Comparing methods with experiment: lattice constant c

NiRe2O8 (P-3m1). Calculations give 5.979 Å with r2SCAN+rVV10. Experiment gives 6.144 Å (trigonal).

zircon-type YbVO4. Calculations give 6.281 Å with optB88-vdW, 6.224 Å with PBE0, 6.294 Å with LAK, 6.34 Å with BEEF-vdW, 6.226 Å with r2SCAN meta-GGA, 6.171 Å with DFT (PBEsol), 6.29 Å with DFT (PBE) and 6.193 Å with HSE06 hybrid DFT. Experiment gives 6.243 Å (tetragonal), 6.247 Å, 6.248 Å (zircon) and 6.23 Å (diffraction).

VRu (P4/mmm). Calculations give 2.997 Å with r2SCAN meta-GGA. In the lab it is 3.09 Å (tetragonally distorted CsCl type) and 3.126 Å (diffraction).

NaGdO2 (I41/amd). Calculations give 10.62 Å with DFT (PBE). Experiment gives 10.52 Å (tetragonal α-LiFeO2 structure).

SrIn2P2 (P63/mmc). Calculations give 17.94 Å with r2SCAN meta-GGA, 18.02 Å with DFT (PBE) and 17.74 Å with DFT (PBEsol). Measurements give 17.812 Å (90 K, diffraction).

Zr3Si2 (P4/mbm). Calculations give 3.707 Å with r2SCAN meta-GGA and 3.696 Å with DFT (PBE). Experiment gives 3.697 Å (powder, Debye-Scherrer X-ray diffraction).

TmFe4Si2 (P42/mnm). Calculations give 3.701 Å with DFT (PBEsol). Experiment gives 3.785 Å (powder X-ray diffraction).

ThCr2Si2-type SrCo2Si2. Calculations give 10.48 Å with DFT (PBEsol) and 10.86 Å with r2SCAN meta-GGA. Experiment gives 10.395 Å (powder X-ray diffraction).